First-principles data

We ran PBEsol on Ni in Fm-3m and found that its cell volume per atom is 10.4 Å3/atom. Experiment gives it a volume of 10.94 Å³/atom (diffraction).
When monoclinic BLiO<sub>2</sub> is calculated with rev-vdW-DF2, the cell volume per atom is 9.3 Å3/atom. In experiments on it, the volume is 9.26 Å³/atom (diffraction).
When C54 Si<sub>2</sub>Ti is calculated with B3LYP, the cell volume per atom is 14.4 Å3/atom. As measured, it has a volume of 14.14 Å³/atom (diffraction).
We ran r2SCANh on alpha-SiZr in Pnma and found that its cell volume per atom is 17.6 Å3/atom. As measured, it has a volume of 17.41 Å³/atom (diffraction).
We ran LDA on zinc-blende CdTe in F-43m and found that its cell volume per atom is 32.9 Å3/atom. Measurements on CdTe (F-43m) find a volume of 34.01 Å³/atom (diffraction).
We ran r2SCAN on Sr2Bi2O5 in Pnma and found that its cell volume per atom is 19.0 Å3/atom.
When BNi<sub>2</sub> in I4/mcm is calculated with optB86b-vdW, the cell volume per atom is 8.7 Å3/atom. When BNi2 (I4/mcm) is measured, the volume is 8.82 Å³/atom (diffraction).
When cerussite (PbCO3) in Pnma is calculated with r2SCAN, the cell volume per atom is 13.5 Å3/atom. In experiments on it, the volume is 13.54 Å³/atom (diffraction).
We ran PBE0 on FeO<sub>3</sub>Si in Pbca and found that its cell volume per atom is 11.2 Å3/atom. When it is measured, the volume is 10.94 Å³/atom (diffraction).
When PRe<sub>2</sub> in Pnma is calculated with vdW-DF2, the cell volume per atom is 15.0 Å3/atom. In the lab, PRe2 (Pnma) shows a volume of 13.62 Å³/atom (diffraction).
When Sc<sub>5</sub>Sn<sub>3</sub> in P6<sub>3</sub>/mcm is calculated with r2SCAN, the cell volume per atom is 23.4 Å3/atom. In experiments on it, the volume is 22.85 Å³/atom (diffraction).
When ottemannite S<sub>3</sub>Sn<sub>2</sub> in Pnma is calculated with LAK, the cell volume per atom is 26.3 Å3/atom. In the lab, it shows a volume of 23.34 Å³/atom (diffraction).
When 3C-CSi is calculated with PBE+D3, the cell volume per atom is 10.3 Å3/atom. As measured, it has a volume of 10.35 Å³/atom (diffraction).
We ran vdW-DF3-opt2 on Au<sub>2</sub>Ge<sub>2</sub>La in I4/mmm and found that its cell volume per atom is 20.9 Å3/atom.
When MnP-type GePt is calculated with optB88-vdW, the cell volume per atom is 17.0 Å3/atom. Experiment gives it a volume of 16.14 Å³/atom (diffraction).
We ran r2SCAN, at 300 K with vibrations on CdP<sub>2</sub>Si in I-42d and found that its cell volume per atom is 21.4 Å3/atom.
We ran PBE+D3 on orthorhombic Cu<sub>2</sub>S<sub>4</sub>SiZn and found that its cell volume per atom is 17.7 Å3/atom. Experimentally, it has a volume of 18.26 Å³/atom (296 K, diffraction).
When antifluorite Mg<sub>2</sub>Si is calculated with PBE, the cell volume per atom is 21.5 Å3/atom. Experiment gives it a volume of 21.34 Å³/atom (diffraction).
When B1 CHf is calculated with r2SCAN+rVV10, the cell volume per atom is 12.4 Å3/atom.
When NaO<sub>6</sub>ScSe<sub>2</sub> in Pnma is calculated with LAK, the cell volume per atom is 14.5 Å3/atom. In the lab, it shows a volume of 14.24 Å³/atom (298 K, diffraction).
We ran r2SCAN+D3 on high-temperature Ge<sub>3</sub>Ru<sub>2</sub> and found that its cell volume per atom is 15.1 Å3/atom. When it is measured, the volume is 14.76 Å³/atom (diffraction).
We ran RPBE on argyrodite-type Ag<sub>7</sub>AsS<sub>6</sub> and found that its cell volume per atom is 23.1 Å3/atom. As measured, Ag7AsS6 (P213) has a volume of 20.52 Å³/atom (diffraction).
When marcasite-type As<sub>2</sub>Os is calculated with BLYP, the cell volume per atom is 18.4 Å3/atom. Measurements on As2Os (Pnnm) find a volume of 16.82 Å³/atom (diffraction).
We ran r2SCAN on cubic BP and found that its cell volume per atom is 11.7 Å3/atom. Experiment gives it a volume of 11.77 Å³/atom (diffraction).